Task: estimate the r2SCAN meta-GGA result for AsInOSr in No. 186.
Answer: volume per atom 23 Å³ per atom

Q: What does r2SCAN+rVV10 give for C2H4N3O4PZn in No. 29?
A: The volume per atom is 10 Å³ per atom.
Experimentally, it has a volume of 10.77 Å³/atom (296 K, diffraction).

Q: What does r2SCAN+U give for CuLi4Ni3O8 in No. 12?
A: The volume per atom is 9 Å³ per atom.

Q: What does r2SCAN+U give for MgNiO7P2 in No. 2?
A: The volume per atom is 11 Å³ per atom.

Task: estimate the r2SCAN meta-GGA result for GaPdV6 in No. 200.
Answer: volume per atom 14 Å³ per atom

Q: What does r2SCAN+U give for KTl2UCl6 in C2/m?
A: The volume per atom is 34 Å³ per atom.

Task: estimate the r2SCAN meta-GGA result for BaInGa in P-6m2.
Answer: volume per atom 33 Å³ per atom

Task: estimate the r2SCAN meta-GGA result for LiNb3O8 (lithium triniobate) in No. 63.
Answer: volume per atom 14 Å³ per atom
Measurements on LiNb3O8 (P21/c) find a volume of 11.39 Å³/atom (diffraction).